AuSn$_2$ [P$\bar{3}$m1] by r2SCAN+rVV10 -> elastic shear modulus 14 GPa, modulus of elasticity 39 GPa; vs experiment: AuSn2 (Pbca): Young's modulus = 103 GPa (nanoindentation)
AlBiLaO$_4$Sr$_2$ [P4/nmm] by r2SCAN, from the optical spectrum -> Drude plasma frequency 3.75 eV
Lu6BeI12 [R-3] by DFT (r2SCAN) -> ρ 6.06 g/cm^3, E$_{compound}$ − E$_{competing}$ phases 34 meV atom⁻¹, E$_{coh}$ per atom 3.64 eV atom⁻¹
Se$_4$Zr$_3$(111) slab [Cmmm] by DFT (r2SCAN) (remark: perhaps lowered by a distortion) -> surface energy 0.57 J/m^2
Al$_2$Dy$_2$NiO$_{11}$Sr$_4$ [Immm] by hybrid DFT (HSE06) (remark: 4f levels left out) -> computed bandgap 3.87 eV
Tl3SbS3 [R3m] by hybrid DFT (HSE06) -> computed bandgap 1.93 eV; vs experiment: band gap = 1.48 eV (direct)
B$_3$NSc$_3$ [P$\bar{3}$m1] by DFT (r2SCAN) -> volume 11.5 Å³ per atom
Na$_3$PSe$_4$ [P$\bar{4}$2$_1$c] by r2SCAN+rVV10 -> computed direct gap E$_g$^dir 1.43 eV
InIrNa$_2$S$_4$ [P2/c] by DFT (r2SCAN) -> elastic shear modulus 37 GPa, modulus of elasticity 92 GPa
AlAs$_3$CdSi [P2$_1$] by DFT (r2SCAN) -> bulk elastic modulus 70 GPa
CuNaO$_2$ [Cmcm], temperature: 300 by Boltzmann equation in PET-MAD, on a structure that the potential relaxed and DFT didn't -> fractional contribution of the wave-like channel to κ$_{ph}$ at T = 300 K from the BTE using a machine-learning potential (MLP) 2.91 %, 4ph share of the total scattering rate of heat-carrying phonons at 300 K (phonon BTE with an ML potential) 16.2 %, mean free path above which phonons carry half of the heat at 300 K (Boltzmann transport, machine-learned potential) 14.8 nm, a-axis lattice thermal conductivity at 300 K (BTE, machine-learned potential) 29.69 W m-1 K-1, κ$_L$ along b at 300 K (BTE, MLIP) 3.50 W m-1 K-1, lattice contribution to the c-axis thermal conductivity at 300 K from Boltzmann transport theory with a machine learning potential (MLP) 4.34 W m-1 K-1
LiNa$_2$P$_7$ [P$\bar{1}$], temperature: 300 by Boltzmann equation in r2SCAN -> average lattice thermal conductivity at 300 K (r2SCAN) 0.68 W m-1 K-1, minimum over directions of the lattice thermal conductivity κ$_l$ at 300 K from r2SCAN Boltzmann transport 0.49 W m-1 K-1, ratio of κ$_L$ in the most conductive direction to that in the least conductive at 300 K (Boltzmann transport, r²SCAN) 1.73, average frequency-normalised phonon linewidth at 300 K (Boltzmann transport, r2SCAN) 6.00 %, wave-like tunneling fraction of the lattice thermal conductivity at 300 K from the Boltzmann transport equation with r2SCAN 24.00 %
ClHgI$_2$ [P1] by hybrid DFT (HSE06) -> computed direct gap E$_g$^dir 2.72 eV, computed band gap with SOC 2.39 eV
InGa3Se4 [Pnma], (001) surface by r2SCAN+rVV10 -> surface energy 0.46 J/m^2
zinc-blende MnTe by hybrid DFT (HSE06) -> computed direct gap E$_g$^dir 2.79 eV; vs experiment: MnTe (zincblende, F-43m): band gap = 3.18 eV (film, 10 K)
Mo$_2$Tc [P$\bar{3}$m1] by r2SCAN+rVV10 -> ρ 10.61 g/cm^3, E$_{compound}$ − E$_{competing}$ phases 42 meV atom⁻¹, E$_{coh}$ per atom 6.14 eV atom⁻¹, DOS at E$_F$ 1.02 per eV per atom
Cs11BaYZr5As12 [P1] by hybrid DFT (HSE06) -> computed direct gap E$_g$^dir 1.24 eV, computed band gap with SOC 1.24 eV
LaNiSn$_2$ [Cmcm] by DFT (r2SCAN) -> ρ 7.67 g/cm^3, E$_{compound}$ − E$_{competing}$ phases -25 meV atom⁻¹, E$_{coh}$ per atom 4.47 eV atom⁻¹, DOS at E$_F$ 0.46 per eV per atom
W2Os2N [R-3m] by vdW-DF-cx -> net magnetic moment μ 0.00 μ_B/atom
Sr2Pb [Pnma] by HSE06 with spin-orbit coupling -> HSE06 band gap including spin–orbit coupling 0.06 eV, E$_{inv}$ (HSE06, negative for inverted bands) 0.12 eV, HSE06 topologically non-trivial gap 0.00 eV
ScSeSi [P4/nmm] by DFT (PBEsol) -> ρ 4.67 g/cm^3, E$_{compound}$ − E$_{competing}$ phases 73 meV atom⁻¹, DOS at E$_F$ 0.41 per eV per atom
CuH$_2$Li [R$\bar{3}$m] by DFT (r2SCAN) -> volume 8.8 Å³ per atom
Al$_6$Mn$_2$Sb$_6$Te$_3$Zn [R3] by r2SCANh -> volume 29.7 Å³ per atom
Pr$_2$Sb$_4$Sn [Immm] by DFT (r2SCAN) -> ρ 6.75 g/cm^3, E$_{compound}$ − E$_{competing}$ phases 100 meV atom⁻¹, DOS at E$_F$ 0.30 per eV per atom